{"formula": "In2PSb", "sg": "P-4m2", "xc": "LDA", "cell volume per atom [A^3/atom]": 29}
{"formula": "TlSe-type InS2Tl", "xc": "WC", "cell volume per atom [A^3/atom]": 25, "experiment": "InS2Tl (P63/mmc): volume = 23.43 Å³/atom (diffraction)"}
{"formula": "AgLuP2Zn", "sg": "P3m1", "xc": "PET-MAD-S 1.6 (machine-learned potential)", "shear modulus (VRH average) [GPa]": 19.78, "Hill Young's modulus EH [GPa]": 55.31, "elastic constant C11 [GPa]": 152.7, "elastic constant C12 [GPa]": 71.76, "elastic constant C13 [GPa]": 54.28, "elastic constant C33 [GPa]": 151.7}
{"formula": "Al3As2Ga3N3P", "sg": "P31m", "case": "under biaxial strain of -1.2% in the (0001) plane", "xc": "WC", "N(E) within ~0.4 eV of EF [states/eV per atom]": 0.127}
{"formula": "S5SeTi6", "sg": "P-6m2", "case": "under biaxial strain of -0.75% in the (0001) plane", "xc": "GGA-PBEsol", "cell volume per atom [A^3/atom]": 14}
{"formula": "ZrSiO4", "sg": "P21/m", "xc": "MACE-MPA-0 (machine-learned potential)", "heat of formation [eV per atom]": -3.1, "experiment": "ZrSiO4 (zircon, I41/amd): formation enthalpy = -2033.4 kJ/mol (298 K)"}
{"formula": "MoN2Nb", "sg": "P-6m2", "xc": "PW91", "B0 [GPa]": 324}
{"formula": "WMoO6", "sg": "Amm2", "xc": "HSE", "computed direct band gap [eV]": 1.940}
{"formula": "Ga2In2PSb3", "sg": "R3m", "case": "under biaxial strain of +1% in the (0001) plane", "xc": "GGA-PBE", "cell volume per atom [A^3/atom]": 31}
{"formula": "NaYbSe2", "sg": "R-3m", "xc": "HSE", "remark": "4f levels left out", "computed direct band gap [eV]": 3.933}
{"formula": "α-O2Te", "xc": "SCAN", "remark": "doubtful: it includes the strain energy of another functional's geometry", "relative energy vs. the P212121 polymorph [meV/atom]": -3.22}
{"formula": "B3 AlAs", "xc": "LDA", "remark": "without LO-TO splitting", "highest-frequency Γ mode without LO–TO splitting [cm^-1]": 358, "experiment": "highest zone-centre phonon = 363 cm⁻¹ (zinc blende, Raman)"}
{"formula": "BiO6Pb2Ta", "sg": "Pmm2", "xc": "r²SCAN+rVV10", "heat of formation [eV per atom]": -1.9}
{"formula": "InSbSe2Te", "sg": "R3m", "case": "on the lattice of BiSbSe2Te", "xc": "HSE", "computed energy gap [eV]": 0.8}
{"formula": "Cd3S3Se2Zn2", "sg": "Cm", "xc": "mBJ", "computed direct band gap [eV]": 2.419}
{"formula": "O4TiZr", "sg": "I-4m2", "xc": "GGA-PBE", "remark": "without LO-TO splitting", "highest-frequency Γ mode without LO–TO splitting [cm^-1]": 635, "experiment": "O4TiZr (alloy, Pbcn): highest zone-centre phonon = 799 cm⁻¹ (Raman spectroscopy)"}
{"formula": "GeSi", "sg": "P63mc", "case": "under biaxial strain of -4.5% in the (11-20) plane", "xc": "SCAN", "cell volume per atom [A^3/atom]": 20}
{"formula": "3C-CSi", "case": "[110] axis strained by +3%, remaining dimensions unchanged", "xc": "GGA-PBEsol", "minimum optical phonon frequency ω_min at the Γ point (imaginary modes negative) [cm^-1]": 740.9, "mean electronic dielectric constant ε∞": 7.170, "directionally averaged long-wavelength refractive index": 2.678, "experiment": "unstrained CSi (3C, F-43m): electronic permittivity = 6.52; unstrained CSi (β, F-43m): refractive index = 2.6446 (at 616 nm)"}
{"formula": "Al2As2InP", "sg": "Imm2", "xc": "HSE06@PBE", "computed direct band gap [eV]": 2.005}
{"formula": "PtNi3", "sg": "R-3m", "xc": "GGA-PBEsol", "total magnetic moment per atom [Bohr magnetons per atom]": 0.6, "experiment": "Ni0.75Pt0.25 (alloy): saturation moment per atom = 0.44 μB"}
{"formula": "CsKPdBr4", "sg": "Pmmm", "case": "+2.25% shear strain between [100] and [010]", "xc": "HSE", "computed direct band gap [eV]": 2.571}
{"formula": "CoLa2O6Sn", "sg": "Fm-3m", "case": "at 2.5 GPa", "xc": "HSE", "total magnetic moment per atom [Bohr magnetons per atom]": 0.1}
{"formula": "GaIn", "sg": "Pm-3m", "xc": "SevenNet-0 (machine-learned potential)", "cell volume per atom [A^3/atom]": 24}
{"formula": "C4DyLaNi2", "sg": "Amm2", "case": "under biaxial strain of +1.2% in the (001) plane", "xc": "GGA-PBEsol", "maximum distance from Ni to its first-shell neighbors [Å]": 1.978, "(001) out-of-plane strain [%]": -0.893}